Simulation summary

Li4HF3 (Pm-3m), -0.75% uniaxial strain along [111] / WC / volume 8 A^3/atom
LaYNi₄Ga₂ (P6̄m2, hexagonal) / hybrid DFT (HSE06) / volume 17 A^3/atom
In5GaAl2Sb8 (Cm), +1% biaxial strain in the (001) plane / DFT (PBEsol) / volume 26 A^3/atom
MoAu (Pm3̄m, cubic) / DFT (r2SCAN) / volume 17 A^3/atom
Ti₆CrCo₅ (Cmmm, orthorhombic) / DFT (r2SCAN) / volume 13 A^3/atom
LaMnNP (P4/nmm, tetragonal), (001) plane strained biaxially by -1.5% / DFT-LDA (remark: doubtful) / volume 14 A^3/atom
Ni₅Sn (Cmmm, orthorhombic), (001) plane strained biaxially by +3% / PET-OMat-S (machine-learned potential) / volume 12 A^3/atom
K₂NaSbO₄ (I4̄, tetragonal) / DFT (PBEsol) / volume 18 A^3/atom
TiNiCu₂ (P2₁/m, monoclinic), (001) plane strained biaxially by -0.5% / PET-OMAD-S (machine-learned potential) / volume 12 A^3/atom
Cd7STe6 (I-4m2) / DFT (PBEsol) / volume 33 A^3/atom
RaCd2P2 (P-3m1) / TM / volume 26 A^3/atom
UCu₂P₂O₁₀ (C2/m, monoclinic) / DFT (r2SCAN) / volume 13 A^3/atom
AgInMnTe2 (I-4m2) / DFT (PBEsol) / volume 26 A^3/atom
CrBr₂ (chromium(II) bromide) (C2/m, monoclinic) / DFT-LDA / volume 24 A^3/atom
InAlPBi (P3m1) / PBEsol+D3 / volume 28 A^3/atom
Pb₂SnS₂Te (I4/mmm, tetragonal) / DFT (r2SCAN) / volume 29 A^3/atom
La₂Cu₂Au₃ (C2/m, monoclinic) / DFT (PBEsol) / volume 20 A^3/atom
Ti₃Co₂Au₃ (P6̄2m, hexagonal), 4 GPa / PET-OMAD-S (machine-learned potential) / volume 14 A^3/atom
Nb2MoReSe8 (P3m1), -3% biaxial strain in the (0001) plane / r2SCAN+rVV10 / volume 20 A^3/atom
Al₂TaNbO₈ (P2, monoclinic) / DFT (PBEsol) / volume 10 A^3/atom
SnSe2 (Fd-3m) / rSCAN / volume 27 A^3/atom [observed: SnSe2 (P-3m1): volume 25.73 Å³/atom (diffraction)]
Ca₂Pd₃AgGa₄ (P4̄m2, tetragonal), (001) plane strained biaxially by -1% / PET-OMAD-S (machine-learned potential) / volume 19 A^3/atom
HfSiC₂ (R3m, rhombohedral) / DFT (r2SCAN) / volume 13 A^3/atom
NbPt₂S₄Se₂ (C2/m, monoclinic), 3 GPa / r2SCAN+D3(BJ) / volume 19 A^3/atom
VCr₅Sn₂ (P4̄m2, tetragonal) / DFT (PBEsol) / volume 13 A^3/atom
Zn2Si2P3As (C2) / PET-OMat-S (machine-learned potential) / volume 20 A^3/atom
UFe₂Si₂ (I4/mmm, tetragonal) / DFT (r2SCAN) (remark: doubtful) / volume 15 A^3/atom
Ag2Co5Cu (Cmmm) / PET-OMat-S (machine-learned potential) / volume 13 A^3/atom
Sn3GeO8 (Immm) / MACE-MPA-0 (machine-learned potential) / volume 12 A^3/atom
Mg₂ZnTe₃ (Immm, orthorhombic) / SevenNet-0 (machine-learned potential) / volume 26 A^3/atom
ZnS (zinc sulfide) (P6₃mc, hexagonal), +1.5% strain applied along the [11̄00] axis / Stillinger-Weber (force field) / volume 20 A^3/atom [observed: unstrained ZnS (16-layer polytype, P63mc): volume 19.78 Å³/atom (diffraction)]
Ni₃Pb₄ (C2/m, monoclinic) / N12 / volume 20 A^3/atom